Within PBEsol, ScGaAl2N4 (space group Pmm2, #25) is found to have an elastic-constant Debye temperature T_D of 650.0 K. MgGa (space group P-6m2, #187) was studied in PBEsol (remark: without LO-TO splitting), where its highest-frequency Γ mode without LO–TO splitting equals 264 cm-1. Within PBEsol+D3(BJ), AlBP2 (space group P3m1, #156) (ε_[11-20] = +1%, uniaxial) (remark: doubtful: the gap is so narrow that the bands may be crossed or inverted) is found to have a calculated direct band gap of 1.175 eV. SrCdZn (space group P4/nmm, #129) was studied in HSE06, where its calculated band-gap energy equals 0.00 eV. Within PBEsol, Mo (space group Im-3m, #229) is found to have an average DOS within approximately ±0.2 eV of the Fermi level of 0.617 states/eV per atom, a mean Fermi velocity ⟨v_F⟩ of 8.032 10⁵ m/s, an isotropically averaged Drude plasma energy of 8.848 eV and a (ρλ)_avg over directions of 5.854 10⁻¹⁶ Ω m². As measured, it has a plasma energy of 7.2 eV (295 K, Drude fit). As measured, Mo (Im-3m) has a product of resistivity and mean free path of 7.7 10⁻¹⁶ Ω m² (film, 295 K, by Fuchs' model, Fuchs-Sondheimer fit of resistivity against thickness). Within HSE03, MgCd2ZnSe4 (space group R3m, #160) is found to have a bulk modulus K of 51 GPa. Within evGW0@r²SCAN, CdO (space group Pm-3n) is found to have a calculated direct band gap of 0.836 eV. Experiment gives CdO (phase not stated) a smallest direct gap of 2.28 eV (100 K, thermoreflectance). Within PBEsol+SOC, CuNi3 (space group Fmmm) is found to have an average DOS within approximately ±0.4 eV of the Fermi level of 1.348 states/eV per atom, a maximum site-projected spin moment of 0.504 μ_B and a largest single-atom μ_orb (magnitude) of 0.043 μ_B. LaZrCo2Si2 (space group P-3m1) was studied in HSE06, where its average DOS within approximately ±0.2 eV of the Fermi level equals 0.573 states/eV per atom. Ba3SSe2 (space group P-3m1, #164) was studied in WC, where its ΔH_f equals -2.08 eV atom⁻¹. TaSi2 (space group Cmcm, #63) was studied in r2SCAN, where its average DOS within approximately ±0.2 eV of the Fermi level equals 0.367 states/eV per atom. Ag2HfI6 (space group R-3, #148) (lattice parameters set to Na2HfI6 values) was studied in rVV10, where its softest optical mode frequency at q = 0 (negative if unstable) equals 13.20 cm-1. Within r²SCAN+SOC, ScNbMn2 (space group P4/mmm, #123) is found to have an average DOS within approximately ±0.2 eV of the Fermi level of 1.218 states/eV per atom, a maximum site-projected spin moment of 3.359 μ_B and a largest single-atom μ_orb (magnitude) of 0.018 μ_B. Within r2SCAN, Ga2SiSe (space group I-42d, #122) (under biaxial strain of +1% in the (100) plane, other dimensions fixed) is found to have a total (electronic + ionic) dielectric constant of 14.7. V5Mo2 (space group I4/mmm, #139) was studied in PBEsol (remark: without LO-TO splitting), where its highest-frequency Γ mode without LO–TO splitting equals 295 cm-1. Within optB88-vdW, TaNbCN (space group R3m, #160) is found to have a calculated band-gap energy of 0.00 eV.